DFT results

Calculations on monoclinic InBrI2 in Cm with r2SCAN+D3(BJ) (remark: without LO-TO splitting) yield a maximum zone-center phonon frequency (no LO-TO splitting) of 248 1/cm.

Calculations on 1T-PdSe2 in P-3m1 (+2% axial strain in the [0001] direction) with MACE-MPA-0 (machine-learned potential) (remark: without LO-TO splitting) yield a maximum zone-center phonon frequency (no LO-TO splitting) of 193 1/cm. As measured, unstrained PdSe2 (orthorhombic puckered pentagonal layered, Pbca) has a highest zone-centre phonon of 271.5 cm⁻¹ (300 K, Raman).

Calculations on rhombohedral CsRbPdH2 in R3m with DFT-PBEsol (remark: without LO-TO splitting) yield a maximum zone-center phonon frequency (no LO-TO splitting) of 1755 1/cm.

Calculations on tetragonal Fe3CoNi2 in P4/mmm with MACE-MPA-0 (machine-learned potential) (remark: without LO-TO splitting) yield a maximum zone-center phonon frequency (no LO-TO splitting) of 239 1/cm.

With DFT-r2SCAN, we obtain for monoclinic KAgAsCl6 in C2 (remark: without LO-TO splitting) a maximum zone-center phonon frequency (no LO-TO splitting) of 299 1/cm.

With DFT-PBEsol, we obtain for hexagonal Li5Pd in P-62m (in the Mg5Pd lattice) (remark: without LO-TO splitting) a maximum zone-center phonon frequency (no LO-TO splitting) of 374 1/cm.

With DFT-PBEsol, we obtain for tetragonal Ti2WNbC4 in P4mm (remark: without LO-TO splitting) a maximum zone-center phonon frequency (no LO-TO splitting) of 676 1/cm.

Calculations on tetragonal Ba4Cl3FAt4 in I-42m with HSE06+D3 (remark: without LO-TO splitting) yield a maximum zone-center phonon frequency (no LO-TO splitting) of 202 1/cm.

With DFT-HSE06, we obtain for tetragonal Pd5Pt in P4/mmm (remark: doubtful: it relaxed to a cell whose proportions differ from the given one's by over 8%; without LO-TO splitting) a maximum zone-center phonon frequency (no LO-TO splitting) of 222 1/cm.

With BEEF-vdW, we obtain for In3AlAs2Sb2 in Cmm2 (-0.5% uniaxial strain along [010]) (remark: without LO-TO splitting) a maximum zone-center phonon frequency (no LO-TO splitting) of 291 1/cm.

With DFT-r2SCAN, we obtain for trigonal Cd2Zn4S3Se3 in P3m1 (remark: without LO-TO splitting) a maximum zone-center phonon frequency (no LO-TO splitting) of 325 1/cm.

With PET-OMat-S+D3(BJ) (machine-learned potential), we obtain for monoclinic ZrTe2S6 in C2/m ((001) in-plane biaxial strain of -1%) (remark: without LO-TO splitting) a maximum zone-center phonon frequency (no LO-TO splitting) of 312 1/cm.

Calculations on rhombohedral NiMn in R-3m with PET-OMat-S (machine-learned potential) (remark: without LO-TO splitting) yield a maximum zone-center phonon frequency (no LO-TO splitting) of 296 1/cm.

Calculations on cubic Hf2RuCu in Fm-3m (-1.6% axial strain in the [110] direction) with PET-OMAD-S (machine-learned potential) (remark: without LO-TO splitting) yield a maximum zone-center phonon frequency (no LO-TO splitting) of 162 1/cm.

Calculations on tetragonal CaCo2Si2 in I4/mmm (ε = +3% along [110], all other strain components zero) with DFT-PBEsol (remark: without LO-TO splitting) yield a maximum zone-center phonon frequency (no LO-TO splitting) of 386 1/cm.

With r2SCAN+D3(BJ), we obtain for monoclinic TiTe3 in P2_1/m (at 2 GPa) (remark: without LO-TO splitting) a maximum zone-center phonon frequency (no LO-TO splitting) of 267 1/cm.